Simulation summary

Calculations on InAl4P4As (space group R3m) with r2SCAN yield a formation energy of -0.63 eV/atom.

Calculations on calcium molybdate (space group I4_1/a) (at 16 GPa) with PBEsol yield a volume of 11.1 Å^3/atom. Experiment gives CaMoO4 (I41/a) at ambient pressure a volume of 12.98 Å³/atom (diffraction).